Simulation summary

## Sc2BiTe (space group P63/mmc)
r2SCAN, quasi-harmonic to first order results
mean linear thermal expansion at 300 K by r2SCAN: 12.8 10⁻⁶/K
mean linear thermal expansion from 300 to 1000 K by r2SCAN: 13.5 10⁻⁶/K
mean Grüneisen parameter at 300 K by r2SCAN: 1.61
thermal pressure coefficient at 300 K by r2SCAN: 2.46 MPa/K
thermal expansion along a at 300 K by r2SCAN: 12.3 10⁻⁶/K
thermal expansion along b at 300 K by r2SCAN: 12.3 10⁻⁶/K

## FMg$_{2}$N (space group R-3m, #166)
DFT-r2SCAN results
relative energy of the chalcopyrite form: 120 meV per atom

## F$_{7}$ScZr(1 1 0) slab (space group Cmcm, #63)
r2SCAN+rVV10 results
surface energy: 0.42 J/m²

## Ag$_{2}$SbZn (space group P4/nmm, #129)
r2SCAN+rVV10 results
energy of formation: 0.13 eV per atom

## CrMn$_{2}$Pd$_{13}$Zr$_{2}$ (space group P-62m, #189)
DFT-r2SCAN results
remark: the magnetic order is undecided
net moment: 0.24 μB per atom

## HfO$_{8}$Tc$_{3}$ (space group Cm, #8)
DFT-r2SCAN results
volume: 11.4 Å³ per atom

## LaTa2NbN6 (space group C2/m)
DFT-r2SCAN results
energy of formation: -1.32 eV per atom

## F$_{6}$NbZr (space group Fm-3m, #225)
DFT-HSE06 results
calculated band gap: 1.95 eV

## CaNiO$_{4}$Sc (space group P2$_{1}$/c, #14)
r2SCAN+U results
remark: the magnetic order is undecided
largest atomic moment: 1.09 μB
magnetisation: 0.14 T
lead of parallel spins over the best other order: 0.0 meV per magnetic atom

## MnN$_{2}$Ti$_{2}$ (space group P4/nmm, #129), double counting: fixed, bands: r2scan, kelvin: 600
r2SCAN+DMFT at 600 K with a fixed double counting, paramagnetic results
paramagnet's gap by DMFT: 0.0 eV
paramagnet's largest lasting local moment along one axis by DMFT: 0.91 μB
largest instantaneous local moment along one axis by DMFT: 2.21 μB

## NiAs-type vanadium monotelluride
r2SCAN+rVV10 results
volume: 22.7 Å³ per atom
experimental value: volume 20.61 Å³/atom (diffraction)

## Li2VO2 (space group P-3m1)
r2SCAN+U results
shear modulus: 87 GPa
Young's modulus: 211 GPa

## iron monoxide (FeO) (space group P4$_{2}$/mmc, #131), (1 0 0)-oriented surface
DFT-r2SCAN results
surface energy: 0.75 J/m²

## NbFe2C2 (space group P-3m1), (201) surface
DFT-r2SCAN results
surface energy: 1.91 J/m²

## Co2B6O9F3(NO3) (space group P3)
r2SCAN+U+rVV10 results
bulk modulus: 74 GPa

## Pd2NiIn (space group Fm-3m), j: 0.1, double counting: fixed, kelvin: 600
PBEsol+DMFT at 600 K with J = 0.1 eV and a fixed double counting results
magnetic ions' share of the states at the poorer edge of the gap by DMFT, taken as 0 if there is no gap or a wide band sets it: 0.00 %